tetragonal NiCoScGe₂(1 0 0) surface (#119), thickness t = 5.7 Å by PBEsol => magnetic moment per atom 0.00 μ_B/atom
Rh6CoPt2 (C2/m), (100) surface, 10.8 Å film by r2SCAN => magnetic moment per atom 0.71 μ_B/atom
monoclinic CrCa₂SbO₆ (#14) by HSE12s => magnetic moment per atom 0.30 μ_B/atom [measured: saturation moment per atom = 0.236 μB (powder, 5 K, magnetometry)]
orthorhombic Co₂LaAsN (#63) by HSE06 => magnetic moment per atom 0.80 μ_B/atom
orthorhombic Ni₃Fe₂Mn (#38) by PBEsol => magnetic moment per atom 1.51 μ_B/atom
RuRhPt2Co2Al6 (I4mm) by LAK => magnetic moment per atom 0.10 μ_B/atom
tetragonal AgCoZr₄(1 1 0) surface (#123), thickness t = 9.0 Å by vdW-DF-C09 => magnetic moment per atom 0.00 μ_B/atom
hexagonal Mn₃Hf₂Ge (#194) by PBEsol => magnetic moment per atom 0.17 μ_B/atom
Ti4CrN5 (I4/mmm), (110) surface, 8.4 Å film by HISS (remark: not the ground state) => magnetic moment per atom 0.25 μ_B/atom
hexagonal AlNi₃U₂ (#194) by HSE06 => magnetic moment per atom 0.66 μ_B/atom
CrRh3, (100) film, about 8 Å thick by MS1 => magnetic moment per atom 0.56 μ_B/atom
monoclinic GaCrSe₃ (#11), sheet, thickness of 2 layers by rVV10 => magnetic moment per atom 0.60 μ_B/atom